crystal, space group, case, theory, calculated bandgap [eV], expt.
cubic Laves phase CaPt2, -, -, vdW-DF2, 0.0, -
PbSi7C8, P3m1, -, GFN1-xTB (tight binding), 1.5, -
B1 indium mononitride, -, fixed HfN cell, RPBE, 0.5, "unstrained InN (P63mc): band gap = 0.7 eV (300 K, direct)"
β-gallium sesquioxide, -, "under biaxial strain of +3% in the (001) plane, other dimensions fixed", HSE06@PBE, 3.1, unstrained Ga2O3 (C2/m): band gap = 4.85 eV (300 K)
cubic zinc telluride, -, -, PBE0@PBE, 2.6, "band gap = 2.28 eV (cubic, 300 K, direct)"
WMoSe4, P-3m1, "+1.5% biaxial strain in the (0001) plane, other dimensions held", PBE, 0.8, "Mo0.5W0.5Se2 (monolayer, P63/mmc): optical gap = 1.65 eV (monolayer, 12 K, photoluminescence)"
CdGeS2, "I4/mcm, No. 140", -, SCAN, 0.0, -
Ga2AlAs2Sb, "I-4m2, No. 119", -, HSE06, 1.0, -
Hf3CN2, "Immm, No. 71", -, LAK, 0.0, -
cubic perovskite SrCoO3, Pm-3m, -, HSE06, 0.0, -
CuAlSiSe4, "I-4, No. 82", "under biaxial strain of +3% in the (001) plane, other dimensions fixed", B3LYP, 2.9, -
rutile titanium(IV) oxide, -, under biaxial strain of -3% in the (001) plane, PW91, 1.9, "unstrained TiO2 (rutile, P42/mnm): band gap = 3.0 eV (direct)"
ordered Mg0.25Cd0.5Zn0.25O, "Pm, No. 6", -, HSE06@PBE, 1.9, -
NiBrI, R3m, +1.5% biaxial strain in the (0001) plane, PBE, 0.6, -
BiAlO3 (bismuth aluminum oxide), "R-3c, No. 167", -, PBE, 2.5, -
ordered In0.5Ga0.5N, "P3m1, No. 156", -, LDA, 0.3, "In0.5Ga0.5N (alloy, wurtzite, P63mc): band gap = 1.75 eV (film, 295 K, optical absorption)"